Calculated properties

With r2SCAN meta-GGA, we obtain for Ge2Sb2Se5 (space group Cm) a cell parameter a of 12.71 Å, a b lattice parameter of 5.705 Å, a c of 8.974 Å, a mass density of 5.423 g/cm^3, an average nearest-neighbor distance of 2.615 Å and a conventional unit cell angle β of 132.5 degrees.

Calculations on Ge3SiO8 (space group Cmmm) with DFT (PBE) yield a cell parameter a of 6.237 Å, a b lattice parameter of 6.262 Å, a c of 5.713 Å, a mass density of 5.566 g/cm^3 and an average nearest-neighbor distance of 1.847 Å.

With DFT (PBE), we obtain for In3B3P5As (space group P3m1) (+2% uniaxial strain along [0001]) a cell parameter a of 3.677 Å, a c of 19.52 Å, a mass density of 4.407 g/cm^3, an average nearest-neighbor distance of 2.207 Å, a shortest P nearest-neighbour distance of 1.976 Å and a maximum first-shell bond length around phosphorus of 2.531 Å.

Calculations on SnSi7C8 (space group Cm) (+0.5% biaxial strain in the (001) plane) with DFT (PBEsol) yield a cell parameter a of 13.76 Å, a b lattice parameter of 3.153 Å, a c of 10.43 Å, a mass density of 3.865 g/cm^3, an average nearest-neighbor distance of 1.897 Å and a shortest Sn nearest-neighbour distance of 2.089 Å.

Calculations on BaSr2Ru3O9 (space group P4/mmm) with DFT (PBE) yield a cell parameter a of 3.994 Å, a c of 11.96 Å, a mass density of 6.612 g/cm^3, an average nearest-neighbor distance of 2.151 Å, a shortest Ba nearest-neighbour distance of 2.824 Å and a maximum first-shell bond length around barium of 2.887 Å.

Calculations on SnGeSi (space group Cm) (+0.8% biaxial strain in the (001) plane) with DFT (PBE) yield a cell parameter a of 14.04 Å, a b lattice parameter of 4.240 Å, a c of 5.938 Å, a mass density of 4.562 g/cm^3, an average nearest-neighbor distance of 2.488 Å and a shortest Si nearest-neighbour distance of 2.374 Å.

With DFT (PBE), we obtain for TaNbN2 (space group P3m1) a cell parameter a of 3.169 Å, a c of 6.060 Å, a mass density of 9.511 g/cm^3 and an average nearest-neighbor distance of 1.983 Å.

With DFT (PBE), we obtain for Li3CuO3 (space group P42/mnm) (+3% biaxial strain in the (001) plane) a cell parameter a of 9.034 Å, a c of 3.521 Å, a mass density of 3.060 g/cm^3, an average nearest-neighbor distance of 1.903 Å, a shortest Cu nearest-neighbour distance of 1.857 Å and a maximum first-shell bond length around copper of 1.906 Å. Experimentally, unstrained Li3CuO3 (Li3AuO3 type, P42/mnm) has a = 8.71, c = 3.58 Å (powder, X-ray diffraction) and a density of 3.17 g/cm³ (powder).

Calculations on WMoS2Se2 (space group P-6m2) ((0001) plane strained biaxially by +3%) with PBE+D3(BJ) yield a cell parameter a of 3.309 Å, a c of 12.27 Å, a mass density of 7.162 g/cm^3, an average nearest-neighbor distance of 2.489 Å, a shortest S nearest-neighbour distance of 2.439 Å and a maximum first-shell bond length around sulfur of 2.439 Å.

Calculations on pyrochlore Cd2Sb2O7 with DFT (PBEsol) yield a cell parameter a of 10.33 Å, a mass density of 7.002 g/cm^3 and an average nearest-neighbor distance of 2.051 Å. In the lab, it shows a = 10.18 Å (cubic, romeite type).

With DFT (PBEsol), we obtain for Cd2SeTe (space group P3m1) (+3% biaxial strain in the (0001) plane) a cell parameter a of 4.566 Å, a c of 7.075 Å, a mass density of 5.607 g/cm^3, an average nearest-neighbor distance of 2.701 Å, a shortest Se nearest-neighbour distance of 2.642 Å and a maximum first-shell bond length around selenium of 2.723 Å.

Calculations on mohite (Cu2SnS3) ((100) plane strained biaxially by +0.8%) with DFT (PBEsol) yield a cell parameter a of 6.567 Å, a b lattice parameter of 11.51 Å, a c of 6.673 Å, a mass density of 4.792 g/cm^3, an average nearest-neighbor distance of 2.303 Å and a shortest Sn nearest-neighbour distance of 2.420 Å. Measurements on Cu2SnS3 (Cc) find a = 6.65, b = 11.53, c = 6.66 Å (powder, on the paper's own axes). Measurements on unstrained Cu2SnS3 (monoclinic, Cc) find a density of 4.708 g/cm³ (X-ray density).

With DFT (PBEsol), we obtain for IrNi3Ge2Si2 (space group Pm) ((100) plane strained biaxially by +4.5%) a cell parameter a of 5.057 Å, a b lattice parameter of 3.565 Å, a c of 6.108 Å, a mass density of 8.591 g/cm^3, an average nearest-neighbor distance of 2.359 Å and a shortest Ge nearest-neighbour distance of 2.380 Å.

Calculations on Ba2Hf7O16 (space group R-3) with DFT (PBEsol) yield a cell parameter a of 6.413 Å, a c of 26.95 Å, a mass density of 9.240 g/cm^3 and an average nearest-neighbor distance of 2.123 Å.

Calculations on Pb2ZrSnO6 (space group R3m) with DFT (PBEsol) yield a cell parameter a of 5.819 Å, a c of 14.48 Å, a mass density of 8.452 g/cm^3 and an average nearest-neighbor distance of 2.119 Å.

With DFT (PBEsol), we obtain for Re (space group Fm-3m) a cell parameter a of 3.880 Å, a mass density of 21.18 g/cm^3 and an average nearest-neighbor distance of 2.743 Å. Experimentally, Re (P63/mmc) has a density of 21.02 g/cm³ (given as specific gravity).

With PBE+U, we obtain for Sr2NiOsO6 (space group I4/m) a cell parameter a of 5.587 Å and a c of 8.046 Å.

With DFT (PBEsol), we obtain for FePtPdNi (space group Pmmm) ((100) plane strained biaxially by +1.2%) a cell parameter a of 3.561 Å, a b lattice parameter of 3.834 Å, a c of 3.854 Å, a mass density of 13.13 g/cm^3, an average nearest-neighbor distance of 2.616 Å and a shortest Pd nearest-neighbour distance of 2.616 Å.

With DFT (PBEsol), we obtain for InGaPSb (space group Pm) ([100] axis strained uniaxially by -0.75%) a cell parameter a of 5.946 Å, a b lattice parameter of 4.230 Å, a c of 8.503 Å, a mass density of 5.238 g/cm^3, an average nearest-neighbor distance of 2.504 Å and a shortest Sb nearest-neighbour distance of 2.598 Å.

With DFT (PBE), we obtain for Ti2Mo2C3Si (space group P63/mmc) ((0001) plane strained biaxially by -0.8%) a cell parameter a of 3.050 Å, a c of 22.96 Å, a mass density of 6.314 g/cm^3, an average nearest-neighbor distance of 2.193 Å, a shortest Ti nearest-neighbour distance of 2.080 Å and a maximum first-shell bond length around titanium of 2.080 Å.

Calculations on sinoite (Si2N2O) ([100] axis strained uniaxially by -1%) with DFT (PBE) yield a cell parameter a of 8.876 Å, a b lattice parameter of 5.565 Å, a c of 4.902 Å, a mass density of 2.748 g/cm^3, an average nearest-neighbor distance of 1.674 Å and a shortest Si nearest-neighbour distance of 1.635 Å. In experiments on Si2N2O (Cmc21), a = 8.871, b = 5.491, c = 4.85 Å (diffraction, on the paper's own axes). In experiments on unstrained Si2N2O (sinoite, Cmc21), the density is 2.84 g/cm³.

Calculations on Cd3S2Se (space group Cm) (-1.5% biaxial strain in the (100) plane) with DFT (PBEsol) yield a cell parameter a of 15.69 Å, a b lattice parameter of 4.126 Å, a c of 9.809 Å, a mass density of 5.193 g/cm^3, an average nearest-neighbor distance of 2.534 Å and a shortest Cd nearest-neighbour distance of 2.513 Å.

Calculations on TaTiC2 (space group R-3m) with DFT (PBE) yield a cell parameter a of 3.123 Å, a c of 15.24 Å, a mass density of 9.780 g/cm^3, an average nearest-neighbor distance of 2.200 Å, a shortest Ti nearest-neighbour distance of 2.195 Å and a maximum first-shell bond length around titanium of 2.195 Å.

Calculations on HfZr2SnO8 (space group Amm2) ((010) plane strained biaxially by +0.5%) with DFT (PBE) yield a cell parameter a of 3.607 Å, a b lattice parameter of 7.240 Å, a c of 10.74 Å, a mass density of 7.199 g/cm^3, an average nearest-neighbor distance of 2.057 Å and a shortest Sn nearest-neighbour distance of 2.047 Å.

With DFT (PBE), we obtain for Si3C (space group R3m) ([1-100] axis strained uniaxially by -4.5%) a cell parameter a of 3.287 Å, a c of 18.02 Å, a mass density of 2.790 g/cm^3, an average nearest-neighbor distance of 2.012 Å, a shortest Si nearest-neighbour distance of 1.914 Å and a maximum first-shell bond length around silicon of 2.353 Å.

With PBE+D3(BJ), we obtain for α-SnO (space group P4/nmm) ((001) plane strained biaxially by -1.5%) a cell parameter a of 3.781 Å, a c of 4.789 Å, a mass density of 6.536 g/cm^3, an average nearest-neighbor distance of 2.229 Å, a shortest O nearest-neighbour distance of 2.229 Å and a maximum first-shell bond length around oxygen of 2.229 Å. In experiments on unstrained SnO (litharge type (B10), P4/nmm), a = 3.796 Å. In experiments on unstrained SnO (tetragonal, P4/nmm), the density is 6.446 g/cm³.

With DFT (PBE), we obtain for Ga2AlSb3 (space group Imm2) ([100] axis strained uniaxially by +2%) a cell parameter a of 4.501 Å, a b lattice parameter of 13.19 Å, a c of 6.147 Å, a mass density of 4.840 g/cm^3, an average nearest-neighbor distance of 2.692 Å and a shortest Al nearest-neighbour distance of 2.699 Å.

Calculations on Li4Cl3Br (space group C2/m) ((010) plane strained biaxially by -2.4%) with DFT (PBEsol) yield a cell parameter a of 11.79 Å, a b lattice parameter of 3.700 Å, a c of 6.169 Å, a mass density of 2.683 g/cm^3, an average nearest-neighbor distance of 2.484 Å and a shortest Li nearest-neighbour distance of 2.442 Å.

Calculations on Bi2O2Se (space group I4/mmm) ([001] axis strained uniaxially by -1.5%) with DFT (PBEsol) yield a cell parameter a of 3.886 Å, a c of 11.97 Å, a mass density of 9.719 g/cm^3, an average nearest-neighbor distance of 2.501 Å, a shortest O nearest-neighbour distance of 2.313 Å and a maximum first-shell bond length around oxygen of 2.313 Å. Experimentally, unstrained Bi2O2Se (I4/mmm) has a = 3.891, c = 12.213 Å (diffraction).

Calculations on HfRuMoN3 (space group I4mm) with DFT (PBEsol) yield a cell parameter a of 3.123 Å, a c of 13.08 Å, a mass density of 10.87 g/cm^3, an average nearest-neighbor distance of 2.030 Å, a shortest Mo nearest-neighbour distance of 1.925 Å and a maximum first-shell bond length around molybdenum of 1.925 Å.

Calculations on Ti2Ga (space group P63/mmc) with DFT (PBE) yield a cell parameter a of 4.531 Å, a c of 5.471 Å, a mass density of 5.650 g/cm^3 and an average nearest-neighbor distance of 2.656 Å. Experiment gives Ti2Ga (P63/mmc) a = 4.51 Å (NiAs type).

With DFT (PBEsol), we obtain for BaFe2PAs (space group I4mm) ((110) plane strained biaxially by +3%) a cell parameter a of 3.861 Å, a c of 12.63 Å, a mass density of 6.266 g/cm^3, an average nearest-neighbor distance of 2.441 Å, a shortest Ba nearest-neighbour distance of 3.325 Å and a maximum first-shell bond length around barium of 4.332 Å.